Within PBEsol, In2Ga4As3P3 (Cm) is found to have a conduction-band effective mass of 0.05 m0.
A thin (001)-oriented layer of Pt-Al compound PtAl (film thickness ~7 Å) was studied in LDA (VWN), where its theoretical band-gap energy equals 0.00 eV.
Zn_{Ag} in Ag2Ta2S3Te3 (Amm2) (1 in every 6 substituted) was studied in r2SCAN (remark: doubtful: it includes the strain energy of another functional's geometry), where its substitution energy equals -0.09 eV.
Ge2SiC (P-4m2) was studied in LAK, where its D(E) averaged from about 0.4 eV below to about 0.4 eV above E_F equals 0.034 states/eV per atom.
Within HSE06@PBE, O_{i}^{0} in CuAu-ordered GaAlN2 (P-4m2) (32-site supercell) is found to have a theoretical widest band gap in the vicinity of the Fermi level of 3.677 eV and a theoretical energy gap between occupied and unoccupied states of 3.677 eV.
The (001) surface of rock-salt lutetium nitride (4.7 Å slab) was studied in PBE, where its surface energy γ equals 1.15 J/m^2.
The (110) surface of Ni (Fm-3m) (6.1 Å film) was studied in PBE, where its WF equals 4.24 eV. As measured, the (110) surface of Ni (Fm-3m) has a work function of 5.04 eV (fcc, single crystal, (110) face, photoemission).
Within PBEsol, the (100) surface of Cu-Au-Sn compound CuAuSn (I4/mmm) (8.1 Å slab) is found to have a WF of 4.45 eV.
V_{Se}^{0} in WMoS3Se (Cm) (36-site supercell) was studied in PBE0@PBE, where its theoretical widest band gap in the vicinity of the Fermi level equals 1.521 eV and its theoretical energy gap between occupied and unoccupied states equals 1.521 eV.
VCrCSi (R3m) was studied in optB88-vdW, where its D(E) averaged from about 0.4 eV below to about 0.4 eV above E_F equals 0.949 states/eV per atom, its spin polarisation in the vicinity of the Fermi level equals -4.97 % and its largest local spin magnetic moment μ_spin equals 1.091 μ_B.
Within PBEsol, the (100) surface of Pd-Pt-Sn compound PdPtSn8 (C222) (12.9 Å slab) is found to have a D(E) averaged from about 0.2 eV below to about 0.2 eV above E_F of 0.528 states/eV per atom.
A neutral Cu vacancy in Ir2PtCuAl4 (Pm) (32-atom cell, from the pure elements) was studied in PBE, where its ΔE_f equals 0.71 eV.
Within MACE-MPA-0 (machine-learned potential), Co_{Os} in SrCaOsH6 (strontium calcium osmium hydride) (F-43m) (1 in every 4 substituted) is found to have a substitution energy of 0.47 eV.
The (100) surface of GaAl2SbAs2 (I-4m2) (8.4 Å film) was studied in PBE+D3 (remark: doubtful: it includes the strain energy of another functional's geometry), where its surface energy γ equals 0.75 J/m^2.
Within PBE, Cl_{Se} in silicon diselenide (Ibam) (4.17% Cl substitution) (remark: doubtful: the cell may not be fully relaxed) is found to have a theoretical widest band gap in the vicinity of the Fermi level of 1.246 eV and a theoretical energy gap between occupied and unoccupied states of 0.000 eV. As measured, undoped SiSe2 (phase not stated) has a band gap of 2.4 eV.
Within LDA, S_{i}^{0} in PbCdSSe (R3m) (28-atom supercell, elemental reference states) (remark: doubtful: it includes the strain energy of another functional's geometry) is found to have a ΔE_f of 0.37 eV.
Within optB88-vdW, the (11-20) surface of HgZnSSe (P3m1) (6.1 Å slab) (remark: doubtful: it includes the strain energy of another functional's geometry) is found to have a surface energy γ of 0.38 J/m^2.
Within PBEsol, V_{Al}^{0} (site 2 of 3) in Ir-Co-Cu-Al compound IrCoCu2Al4 (Cmm2) (32-atom supercell, elemental reference states) is found to have a ΔE_f of 2.75 eV.
Within rVV10, a nanosheet of Ga4Se3S (Cm) (layer count 1) is found to have a conduction-band effective mass of 0.17 m0.
Pb7S2Te5 (C2/m) was studied in PBEsol, where its theoretical widest band gap in the vicinity of the Fermi level equals 0.426 eV and its theoretical energy gap between occupied and unoccupied states equals 0.426 eV.
AgGaSeTe (P3m1) was studied in PBEsol, where its lowest optical-branch frequency at the BZ center (negative for an imaginary mode) equals 70.92 cm^-1.
Within PW91, Pb_{Al} in Hf-Cu-Al compound Hf2CuAl3 (R-3m) (1 in every 12 substituted) is found to have a D(E) averaged from about 0.4 eV below to about 0.4 eV above E_F of 0.637 states/eV per atom.
Within PBE+D3(BJ), the (110) surface of zinc-blende SnGe (slab thickness 4.3 Å, H-passivated) is found to have an ionisation energy of 4.85 eV.
Within MACE-MPA-0 (machine-learned potential), In2Al2SbPAs2 (Pm) is found to have a longitudinal wave speed c_L in a polycrystal of 4.590 km/s, an isotropic aggregate V_S of 2.400 km/s and a Debye temperature (elastic) of 267.2 K.
The (0001) surface of iron(III) sulfide (R-3c) (9.1 Å slab) was studied in LDA (remark: doubtful), where its D(E) averaged from about 0.2 eV below to about 0.2 eV above E_F equals 1.188 states/eV per atom.
Ga_{Si} in willemite-II silicon nitride (1 in every 12 substituted) was studied in PBEsol, where its theoretical widest band gap in the vicinity of the Fermi level equals 3.794 eV and its theoretical energy gap between occupied and unoccupied states equals 0.000 eV. As measured, undoped Si3N4 (γ, spinel, Fd-3m) has a band gap of 5.05 eV (direct).
Within PBE, the (110) surface of niobium phosphide (I41md) (12.9 Å slab) is found to have a theoretical band-gap energy of 0.00 eV. Experiment gives bulk NbP (non-centrosymmetric tetragonal, I41md) a band gap of 0 eV (metallic, no gap).
BaCaTiNbO6 (P4mm) was studied in PBE, where its density ρ equals 5.277 g cm⁻³, its nearest-neighbor distance averaged over all atoms equals 2.139 angstrom, its a-axis lattice constant equals 4.025 angstrom, its length of lattice vector c equals 8.047 angstrom, its average distance between Ba and its 12 nearest neighbours equals 2.889 angstrom and its average distance between Ca and its 12 nearest neighbours equals 2.814 angstrom.
Within r2SCAN, ZrTi4N5 (zirconium titanium nitride) (Immm) is found to have a mean atomic volume of 10.1 Å^3/atom.
Within HSE06@PBE, the (100) surface of Ge4S3Se5 (C2) (5.1 Å slab) is found to have a conduction band minimum below the vacuum level of 4.35 eV.
Within PW91, the (110) surface of rock-salt silver chloride (Fm-3m) (21.2 Å slab) (remark: doubtful: it includes the strain energy of another functional's geometry) is found to have a surface energy γ of 0.27 J/m^2.
HfTaC2 (P4/mmm) was studied in PBEsol, where its lowest optical-branch frequency at the BZ center (negative for an imaginary mode) equals 163.0 cm^-1.